Calculations on Si$_3$Sr$_5$ (I4/mcm, No. 140) (+0.5% isotropic strain within the (001) plane) with DFT (PBEsol) yield an energy relative to the unstrained cell of 0.218 meV/atom and a mean in-plane stress, positive in tension of 0.332 GPa.
With DFT (PBEsol), we obtain for ordered Hf$_{0.5}$Zr$_{0.5}$O$_2$ (Pc, No. 7) (-2.4% isotropic strain within the (001) plane) a hole mass (harmonic mean over directions) of 1.205 m_e, an energy relative to the unstrained cell of 16.60 meV/atom and a mean in-plane stress, positive in tension of -9.455 GPa.
Calculations on ordered AlAs$_{0.2}$Sb$_{0.8}$ (R3m, No. 160) (-2% isotropic strain within the (0001) plane) with PET-OMat-S (machine-learned potential) yield a volume of 28 Å³ per atom.
With DFT (PBEsol), we obtain for AlAsGa$_3$P$_3$ (R3m, No. 160) a calculated band gap of 1.2 eV.
Calculations on Ni$_2$Si$_4$TiW (P2/m, No. 10) with DFT (PBE) yield a volume of 13 Å³ per atom.
Calculations on ordered PtSb$_{0.5}$As$_{0.5}$ (P$\bar{6}$m2, No. 187) (biaxially strained by +2% in the (0001) plane, cell otherwise fixed) with DFT (PBE) yield a mean Fermi velocity of 7.114 10⁵ m/s.
Calculations on NbO$_4$Zr (P$\bar{4}$m2, No. 115) (+1% isotropic strain within the (100) plane) with PET-OMat-S (machine-learned potential) yield a volume of 11 Å³ per atom.
Calculations on zinc-blende CdTe (F-43m) with DFT (PBEsol) yield a volume of 34 Å³ per atom. In experiments on it, the volume is 34.01 Å³/atom (diffraction).
With MACE-MPA-0+D3(BJ) (machine-learned potential), we obtain for Cu$_2$Li$_7$N$_3$ (R$\bar{3}$m, No. 166) a bulk modulus of 81 GPa.
With DFT (r2SCAN), we obtain for BaSe$_6$Sn$_2$Sr (Imm2, No. 44) a formation energy of -1.1 eV per atom.
With revTPSS, we obtain for an ultrathin sheet of chromium(III) chloride (CrCl$_3$) an ionization potential of 7.1 eV.
Calculations on FeSi-type RuSi (P213) (+2% biaxial strain in the (001) plane) with PET-MAD-S 1.6 (machine-learned potential) yield an energy relative to the unstrained cell of 6.676 meV/atom and a mean in-plane stress, positive in tension of 4.046 GPa.
Calculations on ordered Zr$_{0.5}$Ti$_{0.5}$O$_2$ (Pmma, No. 51) (-4.5% isotropic strain within the (001) plane) with DFT (PBEsol) yield a lattice constant a of 3.718 Å, a lattice constant b of 3.705 Å, a lattice constant c of 10.83 Å, a density of 4.522 g/cm³, a mean distance to the nearest neighbour of 1.948 Å and a shortest distance from Zr to its first shell of neighbours of 1.979 Å. As measured, unstrained Zr0.5Ti0.5O2 (orthorhombic, Pbcn) has a density of 5.15 g/cm³ (theoretical density from unit cell).
Calculations on gamma′-CFe$_4$ (Pm$\bar{3}$m, No. 221) (magnetic ordering: ferromagnetic) with DFT (PBE) yield a formation energy of 0.1 eV per atom.
With PET-OMAD-S (machine-learned potential), we obtain for Cd3SnTe4 (P4/mmm) (remark: without LO-TO splitting) a highest zone-center phonon frequency of 127 cm⁻¹.
With PBE+U, we obtain for Ba3Sr2Cr5O15 (Cmmm) a largest spin moment on one atom of 2.220 μB.
Calculations on Li2Ti2VO7 (P21/m) with DFT (r2SCAN) yield a net magnetic moment of 0.1 μB per atom.
With DFT (PBEsol), we obtain for Pb2ZrRuO6 (P4/mmm) a net magnetic moment of 0.1 μB per atom.
Calculations on AlAs$_6$Ga$_3$In$_2$ (Cm, No. 8) (uniaxially strained by -1% along [100]) with DFT (PBEsol) yield a calculated band gap of 0.2 eV.
Calculations on BrHgPSr (Pmm2, No. 25) (uniaxially strained by +2% along [001]) with PBE+D3 yield a calculated smallest direct gap of 1.022 eV.
Calculations on HfZrTi2Re8 (P3m1) with DFT (PBEsol) yield a density of states within about 0.4 eV of the Fermi level of 1.004 states/eV per atom.
Calculations on FeGe2 (Fmmm) with DFT (PBEsol) yield a lattice constant a of 4.883 Å, a lattice constant b of 8.232 Å, a lattice constant c of 8.247 Å, a density of 8.059 g/cm³, a mean distance to the nearest neighbour of 2.491 Å and a shortest distance from Fe to its first shell of neighbours of 2.441 Å. In the lab, FeGe2 (tetragonal, I4/mcm) shows a density of 7.7 g/cm³.
With rev-vdW-DF2, we obtain for paraelectric antimony sulfoiodide (uniaxially strained by +1.2% along [010]) an energy relative to the unstrained cell of 0.632 meV/atom and a uniaxial stress, positive in tension of 0.572 GPa.
Calculations on NaGa4 (I4/mmm) (-2.4% biaxial strain in the (001) plane) with DFT (PBEsol) yield a lattice constant a of 4.101 Å, a density of 5.243 g/cm³, a shortest distance from Na to its first shell of neighbours of 3.156 Å and a strain normal to the (001) plane of 1.055 %. In the lab, unstrained NaGa4 (I4/mmm) shows a = 4.23, c = 11.272 Å (diffraction).
Calculations on InPS$_3$ (C2/m, No. 12) (lattice parameters set to AgPS$_3$ values) with hybrid DFT (HSE06) yield a calculated band gap of 1.9 eV.
Calculations on Mo$_2$SSe$_7$W$_2$ (P3m1, No. 156) (biaxially strained by -2.4% in the (0001) plane, cell otherwise fixed) with PBE+D3(BJ) yield a mean electron effective mass of 0.51 electron masses.
With DFT-LDA, we obtain for HfNb$_2$O$_8$Zr (Pmm2, No. 25) a calculated band gap of 0.0 eV.
With DFT (PBEsol), we obtain for BaCrS$_2$ (P4/nmm, No. 129) a net magnetic moment of 1.0 μB per atom.
With PET-MAD-S 1.6 (machine-learned potential), we obtain for In$_3$Mg (Pm$\bar{3}$m, No. 221) a formation energy of -0.1 eV per atom.
Calculations on GeO$_8$Si$_2$Zr (C2, No. 5) with DFT (PBEsol) (remark: doubtful) yield a lattice constant c of 7.378 Å.
With DFT (PBE), we obtain for MoN$_2$O$_2$Sc$_2$ (P$\bar{6}$m2, No. 187) (P = 2.5 GPa) a net magnetic moment of 0.1 μB per atom.
Calculations on Li$_2$NbS$_6$Ta (R$\bar{3}$, No. 148) with DFT (PBEsol) yield a volume of 18 Å³ per atom.